hexagonal OsB / PBEsol / resistivity ρ at 300 K 7.5 micro-ohm cm
orthorhombic CaS2 (Immm) / HSE06 / calculated density 2.451 g/cc / ⟨dNN⟩ 2.369 Å / lattice parameter a 5.070 Å / length of lattice vector b 5.095 Å / c lattice constant 5.465 Å / ⟨d⟩ from the Ca site to its 8 NNs 2.936 Å
Ta3Ti3Ge2Si (P-62m), on the lattice of Zr3Ti3Ge2Si / r²SCAN / electronic DOS in a window of about ±0.2 eV centered on the Fermi energy 0.879 states/eV per atom
zircon-type ScVO4 / PBEsol / computed VBM–CBM gap 2.58 eV [experimental value: optical gap = 3.49 eV (77 K, lowest band of the luminescence excitation spectrum)]
orthorhombic Ca2Mg4Pd3Pt (Amm2) / PBEsol / bulk modulus 69 GPa
NaScTiPbO6 (R3) / r2SCAN+rVV10 / formation energy per atom -2.60 eV per atom
monoclinic Al2Te2ClBr (Cm) / BLYP+D3 / frequency of the lowest Γ-point optical mode (negative values denote imaginary frequencies) 38.04 cm^-1
orthorhombic BaSrO4 (Cmmm), -0.5% biaxial strain in the (100) plane / BEEF-vdW / computed VBM–CBM gap 2.99 eV
orthorhombic CaLaIn4 (Imm2), -2% uniaxial strain along [100] / HSE06 / electronic DOS in a window of about ±0.2 eV centered on the Fermi energy 0.429 states/eV per atom / energy difference ΔE with respect to the unstrained lattice 2.348 meV/atom / σ (uniaxial, tension positive) -1.423 GPa
chalcopyrite ZnGeP2, -0.5% biaxial strain in the (001) plane / PET-OMat-S+D3(BJ) (machine-learned potential) / energy difference ΔE with respect to the unstrained lattice 0.391 meV/atom / half-trace of the in-plane stress tensor (compression negative) -0.658 GPa
orthorhombic Zr2Ta3Al (Cmmm) / HSE06 / bulk modulus 145 GPa
MgHgZn2Se4 (P-4m2) / PET-OMat-S (machine-learned potential) (remark: without LO-TO splitting) / highest Γ-point phonon frequency 303 cm^-1
RbK4AuSb2 (R-3m) / PBEsol+D4+SOC / frequency of the lowest Γ-point optical mode (negative values denote imaginary frequencies) 38.01 cm^-1
orthorhombic PtPd2 (Cmcm), on the lattice of PtNi2 / HSE03 / electronic DOS in a window of about ±0.2 eV centered on the Fermi energy 1.172 states/eV per atom
BaCu2HfS4 (I222), +2.4% uniaxial strain along [100] / PBEsol / energy difference ΔE with respect to the unstrained lattice 2.724 meV/atom / σ (uniaxial, tension positive) 1.615 GPa
cubic Ba4Zr3PbO12 (Im-3m) / rMGGAC (remark: doubtful) / hole effective mass (harmonic mean over directions) 1.283 m_0